Simulation summary

At the HSE06 level, Pd2AuIn4 [C2/m] (+4.5% shear strain between [010] and [001]) shows an electronic DOS in a window of about ±0.2 eV centered on the Fermi energy of 0.346 states/eV per atom, a strain energy per atom of 5.207 meV atom⁻¹ and a shear stress of 1.548 GPa. At the HSE06 level, Ti2AuC [R3m] shows a ΔH_f of -0.71 eV per atom. According to HSE06, KGaGeS4 [I-4, #82] (lattice fixed to that of KGaSnS4) has a lowest zone-center optical phonon frequency (negative if imaginary) of 71.87 cm-1. At the BLYP level, SrCu2Sn2 [C2/m, #12] ([001] axis strained uniaxially by +2%) shows a calculated band gap of 0.00 eV. According to GGA-PBEsol, MgCdSSe [Pmc2_1, #26] has a calculated band gap of 1.75 eV. At the HISS+SOC level, Ba2LuPO6 [Fm-3m, #225] (+0.8% equibiaxial strain in (001)) shows a lowest zone-center optical phonon frequency (negative if imaginary) of 140.9 cm-1. At the mBEEF level, NbIr3 [P6_3/mmc, #194] (lattice fixed to that of WIr3) shows a calculated band gap of 0.00 eV. According to rev-vdW-DF2, InTe (indium monotelluride) [R3m, #160] has an atomic volume of 36.1 A^3/atom. In experiments on InTe (Fm-3m), the volume is 29.22 Å³/atom (diffraction). At the GFN1-xTB (tight binding) level, 3R-niobium disulphide (-1% equibiaxial strain in (0001)) (remark: doubtful: it relaxed to a cell whose proportions differ from the given one's by over 8%; without LO-TO splitting) shows a highest optical phonon frequency at Γ of 351 cm-1. In the lab, unstrained NbS2 (3-layer polytype, R3m) shows a highest zone-centre phonon of 450 cm⁻¹ (Raman spectroscopy). According to LDA, CaSn2 [P-3m1, #164] has a K_0 of 44 GPa. According to r²SCAN, In3BP3Sb [P3m1, #156] (lattice fixed to that of Ga3BP3Sb) has a lowest zone-center optical phonon frequency (negative if imaginary) of -78.37 cm-1. At the rMS-RPBEl level, YSc2Al3N6 [P-3m1, #164] shows an electron effective mass of 0.35 m₀. According to r²SCAN, NiRh2 [I4/mmm, #139] has a volumetric mass density of 11.53 g/cm3, an average nearest-neighbour interatomic distance of 2.558 Å, a lattice parameter a of 2.666 Å, a c of 10.72 Å and a mean Ni-site bond distance (CN = 12) of 2.594 Å. At the SevenNet-0 (machine-learned potential) level, K2TaRuO6 [Fm-3m, #225] (remark: not the ground state; without LO-TO splitting) shows a highest optical phonon frequency at Γ of 849 cm-1. At the LDA level, Sr4SnSe5 [R-3m] shows an atomic volume of 28.6 A^3/atom. At the OFR2 level, Sr8N4Se [F-43m] (remark: doubtful: it includes the strain energy of another functional's geometry) shows a ΔH_f of -0.84 eV per atom. According to LDA, CaCd2Sb2 [P-3m1, #164] has an atomic volume of 26.7 A^3/atom. Experiment gives it a volume of 28.44 Å³/atom (diffraction). At the r²SCAN level, LiY4Zn2Al [R-3m, #166] shows a volumetric mass density of 4.584 g/cm3, an average nearest-neighbour interatomic distance of 3.096 Å, a lattice parameter a of 5.097 Å, a c of 25.13 Å and a mean Li-site bond distance (CN = 14) of 3.327 Å. At the r2SCAN+D3(BJ)-ATM level, YLuSbTe [C2/m] shows an electronic DOS in a window of about ±0.4 eV centered on the Fermi energy of 0.384 states/eV per atom and a ΔH_mix relative to Y2SbTe (R-3m) and Lu2SbTe (R-3m) of -0.199 meV atom⁻¹. According to PET-OMat-S (machine-learned potential), AuAlTe2 [I-42d, #122] (remark: without LO-TO splitting) has a highest optical phonon frequency at Γ of 292 cm-1. According to CAM-B3LYP, alpha-silicon nitride [P31c, #159] has a calculated minimum vertical band gap of 9.571 eV. Experimentally, Si3N4 (P31c) has an optical gap of 5.6 eV (powder, diffuse reflectance edge). At the rSCAN level, Na2MgZrSe4 [P2/m, #10] (remark: doubtful: it includes the strain energy of another functional's geometry) shows a ΔH_f of -1.51 eV per atom. According to WC, rock-salt magnesium selenide [Fm-3m, #225] (-3% (001) biaxial strain, out-of-plane dimension fixed) has a calculated band gap of 1.76 eV. Experimentally, unstrained MgSe (zinc blende, F-43m) has a band gap of 4.05 eV (300 K). At the GGA-PBEsol level, Ge3N2 [R-3m, #166] (remark: without LO-TO splitting) shows a highest optical phonon frequency at Γ of 515 cm-1.